Simulation summary

## ordered Cd0.5Zn0.5SnAs2 (I-4)
QSGW with the vertex results
bandgap Eg (QSGW + vertex): 0.71 eV
vertex-corrected QSGW direct band gap: 0.71 eV

## Sr5O4 (I4/m)
HSE06 results
calculated Eg^dir: 1.47 eV
calculated Eg (with SOC): 0.56 eV

## RbDyMgSe3 (Cmcm)
HSE06 results
remark: 4f levels left out
calculated Eg^dir: 3.38 eV

## Zr3NbC4 (R-3m)
r2SCAN results
net spin moment: 0.0 Bohr magnetons per atom

## PbSnS2 (Pmc21)
HSE06 results
calculated Eg^dir: 1.58 eV

## K2AsP2 (Fmmm)
optB86b-vdW results
mean atomic volume: 29 Å³/atom

## Ag2InGaTe4 (I-4)
HSE06+D3 results
calculated band-gap energy: 1.3 eV
measured: AgGa0.5In0.5Te2 (alloy, I-42d): band gap 1.16 eV (film, 295 K, optical absorption edge)

## orthorhombic cadmium diphosphide
r²SCAN+rVV10 results
E_form: -0.2 eV atom⁻¹

## Cu3As (P63/mmc)
r2SCAN results
bulk modulus K: 134 GPa

## HfZr2(21-31) surface (P6/mmm)
r2SCAN results
surface energy σ: 2.1 J m⁻²

## BaPd5As2 (I4/mmm)
r2SCAN results
mean atomic volume: 19 Å³/atom

## Sr15PbIn16O40 (P1)
r²SCANh results
net spin moment: 0.0 Bohr magnetons per atom

## BaAu2Zn3 (C2/m), interstitial N
r2SCAN results
N–host binding energy for a single guest atom: -0.86 eV
effective volume of one added nitrogen atom: 5.5 Å3
change in total cell magnetisation on addition of one nitrogen atom: 0.00 μB

## In5As3Se3 (Cm)
G₀W₀@r²SCAN (with r²SCAN's spin-orbit coupling added) results
calculated minimum direct band gap (G0W0+SOC): 1.19 eV
calculated minimum direct gap minus fundamental gap from G0W0 with spin-orbit coupling: 0.00 eV

## Hf5TiC5 (C2/m)
the RPA on formation and cohesion (on r²SCAN's orbitals) results
E_coh (RPA): 7.43 eV atom⁻¹

## Ga2AlAsSe3 (Cm)
r²SCAN+rVV10 results
E_form: -0.7 eV atom⁻¹